DFT results

With HSE06 hybrid DFT, we obtain for PdS₂O₅ [C2/c, #15] (biaxial ε∥ = +1.2%, (010) plane) a calculated minimum direct band gap of 2.447 eV.

With DFT (PBEsol), we obtain for DyNaSSe [R3m, #160] a mass density of 5.251 g/cm³, an average distance from each atom to its closest neighbor of 2.803 Å, a unit-cell parameter a of 4.007 Å, a c lattice constant of 20.23 Å and a ⟨d⟩ from the Dy site to its 6 NNs of 2.781 Å.

With vdW-DF, we obtain for CoTi [Pm3̄m, #221] an electronic density of states near the Fermi level (within about 0.2 eV) of 1.117 states/eV per atom, a mean carrier speed at the Fermi energy of 3.062 10⁵ m/s, a DOS spin polarization near EF of 21.73 % and a largest on-site spin moment of 0.838 μB.

Calculations on RuMnSc₁₀ [P1̄, #2] with MACE-MPA-0 (machine-learned potential) yield a heat of formation of -0.08 eV/atom.

Calculations on ScGaO₃ [R3m, #160] with LAK yield an electron effective mass m* of 0.30 m0.

Calculations on ZrSe₂O₆ [P3̄m1, #164] with evGW@r2SCAN yield a calculated Eg of 6.86 eV.

With DFT (PBEsol), we obtain for Hf3CrN4 [R-3m] a heat of formation of -1.62 eV/atom.

With DFT (PBEsol), we obtain for chalcopyrite ZnGeP₂ [I4̄2d, #122] ((110) plane strained biaxially by -1.5%, remaining dimensions unchanged) a calculated Eg of 1.02 eV. Experimentally, unstrained ZnGeP2 (I-42d) has a band gap of 2.0 eV (single crystal, absorption edge and electroreflectance).

Calculations on double perovskite NiMoBa₂O₆ with DD-PBE0 (remark: not the ground state) yield a largest on-site spin moment of 1.674 μB. As measured, NiMoBa2O6 (Fm-3m) has an ordered moment of 2.04 μB (for Ni, by neutron diffraction, on a powder).

With HSEsol, we obtain for Ir₇Hf [Fm3̄m, #225] an electronic density of states near the Fermi level (within about 0.2 eV) of 0.417 states/eV per atom.

Calculations on AlFeLa₂Se₆ [Fm3̄m, #225] with DFT (PBEsol) yield a net magnetic moment μ of 0.25 μB per atom.

With HSE06 hybrid DFT, we obtain for Na2SrSe2 [P-3m1] an electron effective mass m* of 0.24 m0.